Ge7N16Si5 (space group P1, No. 1) | revPBE (remark: doubtful: it includes the strain energy of another functional's geometry) | E_form -0.4 eV/atom
CHf (space group P63/mmc, No. 194), starting from the NiAs-type structure | PBE | longitudinal sound velocity v_l (polycrystalline) 5.734 km/s | v_t (polycrystal) 3.356 km/s | elastic Debye temperature θ_D 468.4 K; vs lab value: CHf (NaCl type, Fm-3m): Debye temperature 461 K (298 K, diffraction, X-ray Debye-Waller factors)
rock-salt MnS, under biaxial strain of -1.2% in the (001) plane | PBE (remark: not the ground state) | volumetric mass density 4.431 g/cm3 | mean nearest-neighbour distance 2.521 Å | shortest Mn–neighbor distance in the first coordination shell 2.521 Å | distance from manganese to the furthest atom in its first coordination sphere 2.566 Å | strain component in the direction normal to (001) 0.574 %; vs lab value: unstrained MnS (alabandite, Fm-3m): density 4.05 g/cm³ (calculated from X-ray cell)
6H-SiC (space group P63mc), started as P63mc | r2SCAN | theoretical lowest direct band-gap energy E_dir 3.551 eV; vs lab value: SiC (3C, F-43m): smallest direct gap 6.0 eV (298 K)
TlAlO2 (space group Fd-3m) | LDA | theoretical band gap 2.1 eV
zinc-blende CdTe (space group F-43m, No. 216), using the HgTe cell parameters | PBE+D3(BJ) (remark: without LO-TO splitting) | top zone-centre optical mode 139 1/cm; vs lab value: unstrained CdTe (F-43m): highest zone-centre phonon 141 cm⁻¹ (Raman scattering)
AlBi2Ga (space group P3m1, No. 156) | PET-OMat-S (machine-learned potential) | arithmetic mean of the Voigt and Reuss shear moduli 19.95 GPa | VRH-averaged elastic modulus E 50.47 GPa | elastic stiffness constant C11 64.42 GPa | elastic stiffness constant C12 24.27 GPa | elastic stiffness constant C13 17.55 GPa | elastic stiffness constant C33 74.81 GPa
C4Pd4SrY (space group F222, No. 22) | revPBE | average volume per atom 15 Å^3/atom
MnSe (space group P63/mmc), at 16 GPa | PBEsol (remark: not the ground state) | minimum optical phonon frequency ω_min at the Γ point (imaginary modes negative) 199.9 1/cm
SSeV (space group P-6m2, No. 187), alternating spin-up and spin-down (0001) planes | PBE+D3(BJ) | theoretical band gap 0.0 eV
AlGaSb2 (space group P3m1, No. 156) | PBEsol | average volume per atom 29 Å^3/atom
CoSi2 (space group P6/mmm, No. 191) | PBE | average volume per atom 13 Å^3/atom; vs lab value: CoSi2 (Fm-3m): volume 12.87 Å³/atom (diffraction)
Ba3ZrTi2O9 (space group P4mm), at 15 GPa | rigid-ion Morse (force field) | average volume per atom 13 Å^3/atom
CsCl-type CuTi | MS2 | net magnetic moment μ 0.5 Bohr magnetons per atom
AlIn5Sb6 (space group Cm, No. 8), uniaxially strained by +0.75% along [010] | PET-OMat-S (machine-learned potential) | average volume per atom 36 Å^3/atom
Al2O4Zn, 2D sheet | WC | density of states N(E) averaged over approximately E_F ± 0.2 eV 0.114 states/eV per atom